## tetragonal ZnAg₅Pr in I4̄m2
r2SCAN results
remark: 4f moments left out
net magnetic moment: 0.0 μB per atom

## orthorhombic EuBa₂O₃ in Cmcm
r2SCAN+rVV10 results
density: 7.03 g/cm³
energy above competing phases: 55 meV/atom
cohesive energy: 5.44 eV/atom
states at Fermi level: 0.23 per eV per atom

## rhombohedral GaTlO₂ in R32
DD-r2SCANH with spin-orbit coupling results
excess of the least direct gap over the band gap by DD-r2SCANH: 0.14 eV

## cubic AlCsO₂ in Fd3̄m, nonmagnetic calculation
PBE results
density: 4.61 g/cm³
cohesive energy: 5.09 eV/atom

## K3SbS4 in Cmc21
r2SCAN+rVV10 results
net magnetic moment: 0.0 μB per atom

## cubic RuCrBa₂O₆ in Fm3̄m
r2SCAN results
calculated band gap: 0.9 eV

## RbTlCl2F2 in Cmcm
HSEsol results
net magnetic moment: 0.0 μB per atom

## triclinic GaZnSbTe in P1
r2SCAN+rVV10 results
density: 5.62 g/cm³
energy above competing phases: 41 meV/atom
cohesive energy: 2.83 eV/atom

## tetragonal Ba₂SbH in P4/nmm
a fit to the RPA's screening (on r2SCAN's bands) results
inverse range of the screening: 1.14 Å⁻¹

## LiNdO2 in P4/mmm
r2SCAN results
remark: 4f levels left out
calculated band gap: 1.0 eV

## monoclinic MnNiNaO₄ in P2₁/m
r2SCAN+U results
remark: the magnetic order is undecided
largest atomic moment: 2.63 μB
magnetisation: 0.59 T
lead of parallel spins over the best other order: 0.0 meV per magnetic atom

## tetragonal Al₂AgNaTe₄ in I4̄
r2SCAN+rVV10 results
density: 4.53 g/cm³
energy above competing phases: 30 meV/atom
cohesive energy: 3.30 eV/atom

## monoclinic TiFe₂O₅ in C2/c
r2SCAN+U results
density: 4.74 g/cm³
energy above competing phases: 32 meV/atom
observed: density 4.81 g/cm³ (monoclinic, V3O5 type, single crystal, directly measured density, not X-ray)

## monoclinic FePO₄ in Cc
r2SCAN+U results
volume: 17 Å³ per atom
observed: FePO4 (P3121): volume 13.66 Å³/atom (293 K, diffraction)

## NaLuO2 in R-3m
r2SCAN results
volume: 13 Å³ per atom

## La2Al3I12Br3 in R32
r2SCAN, harmonic results
lowest optical phonon at Γ (negative if imaginary) by r2SCAN: 18 cm⁻¹
highest phonon at Γ without the LO shift by r2SCAN: 366 cm⁻¹
top of the phonon spectrum by r2SCAN: 381 cm⁻¹